First-principles data

DFT (r2SCAN) gives orthorhombic F8GeRe in C2221 a density ρ of 4.38 g/cm^3, a ΔE vs. competing phases of 48 meV/atom and a cohesion energy of 4.17 eV/atom. DFT (PBE) gives orthorhombic cesium gold oxide (Cs7Au5O2) in Immm a formation energy per atom of -0.63 eV/atom. r²SCAN+U+rVV10 predicts that ZnMoCl4 in C2/c has a volume per atom of 25.0 A^3/atom. r²SCAN+U gives rhombohedral aluminum molybdenum oxide (AlMoO3) in R-3 a density ρ of 5.59 g/cm^3 and a ΔE vs. competing phases of 19 meV/atom. r²SCAN+rVV10 predicts that rhombohedral manganese oxide (MnO2) in R-3m (remark: the magnetic order is undecided) has a site magnetic moment (max.) of 2.58 μB, a net magnetization of 0.00 T and an energy by which FM order is favored over the best competing order of 0.0 meV per magnetic atom. In the lab, MnO2 (P42/mnm) shows an ordered moment of 2.34 μB (for Mn). r²SCAN+D3 gives triclinic Cl2H4O3P2 in P1 a net magnetization of 0.00 μ_B/atom. DFT (r2SCAN) predicts that rhombohedral KLi2Bi intermetallic in R-3m has a volume per atom of 29.5 A^3/atom. DFT (r2SCAN) predicts that monoclinic CoNi14In7 intermetallic in C2/m (remark: the magnetic order is undecided) has a net magnetization of 0.29 μ_B/atom.